DFT results

At the GGA-PBEsol level, LaAlAs2O6 [R-3] shows an E_form of -2.23 eV per atom.
At the GGA-PBEsol level, AgTlS2 [Amm2] shows an E_form of -0.10 eV per atom.
At the r²SCAN+rVV10 level, FeSn2 [I4/mcm] (-2.4% biaxial strain in the (001) plane) (remark: doubtful) shows a strain energy E_s of 13.49 meV per atom and a mean in-plane stress (negative in compression) of -5.037 GPa.
According to HSE06, Be6CdHgSe8 [F-43m] has a calculated E_g of 2.84 eV.
At the TM level, LiRuNiGa [F-43m] shows a cell volume per atom of 12.0 A^3/atom.
At the HSE06 level, K3VTe4 [I-43m] shows a calculated E_g^dir of 1.373 eV, an elastic stiffness constant C11 of 26.41 GPa, an elastic stiffness constant C12 of 5.41 GPa and an elastic stiffness constant C44 of -2.27 GPa.
According to PET-MAD-S 1.6 (machine-learned potential), CdSiCl6 [R-3] (remark: without LO-TO splitting) has a top zone-centre optical mode of 369 1/cm.
At the MACE-MPA-0 (machine-learned potential) level, CdZn6Te7 [R3m] shows an E_form of -0.49 eV per atom.
According to MACE-MPA-0 (machine-learned potential), Cs3K2AgSb2 [R-3m] has a G_H of 7.39 GPa, an aggregate Young's modulus Y (VRH) of 19.21 GPa, an elastic stiffness constant C11 of 26.71 GPa, an elastic stiffness constant C12 of 10.56 GPa, an elastic stiffness constant C13 of 7.09 GPa and an elastic stiffness constant C33 of 43.11 GPa.
According to HSE06, MgSn2Se3 [C2/m] (chemically ordered, Immm) has a unit cell dimension a of 7.201 Å, a lattice parameter b of 12.47 Å, a lattice constant c of 4.102 Å, a ρ of 5.468 g cm⁻³ and a mean distance to the closest neighbouring atom of 2.836 Å.
According to MS-PBEl, TaIr2Al5 [I4/mmm] has a cell volume per atom of 14.9 A^3/atom.
At the GFN1-xTB (tight binding) level, rock-salt InN [Fm-3m] shows a cell volume per atom of 14.3 A^3/atom. When InN (P63mc) is measured, the volume is 15.39 Å³/atom (diffraction).
According to HSE06, Y4AsSb2Se [Imma] (ordering with Imma symmetry, 46% of pairs unlike) (remark: doubtful: it includes the strain energy of another functional's geometry) has an E_form of -1.67 eV per atom.
At the WC level, Mo2ZnO4 [Fd-3m] (+0.75% uniaxial strain along [110]) shows a density of states within about 0.4 eV of the Fermi energy of 0.508 states/eV per atom.
At the r²SCAN level, Cd3Be5S4Se4 [P3m1] (pressure: 4 GPa) shows a cell volume per atom of 18.6 A^3/atom.
According to B3LYP, rokühnite (H4FeO2Cl2) (uniaxial [001] strain of +1.5%) has a net magnetization of 0.44 Bohr magnetons per atom. Experimentally, unstrained H4FeO2Cl2 (C2/m) has a saturation moment per atom of 0.4722 μB (in a saturating field, 4 K, static-field magnetization).